hcp Ru in P6_3/mmc (uniaxial strain ∥ [11-20]: -3%) was studied in EAM (force field), where its average volume per atom equals 13.4 Å³ per atom. Measurements on unstrained Ru (P63/mmc) find a volume of 13.55 Å³/atom (diffraction).

Within DFT-PBEsol, ZnHf4InC2 in P-6m2 (remark: without LO-TO splitting) is found to have a highest-frequency Γ mode without LO–TO splitting of 602 cm⁻¹.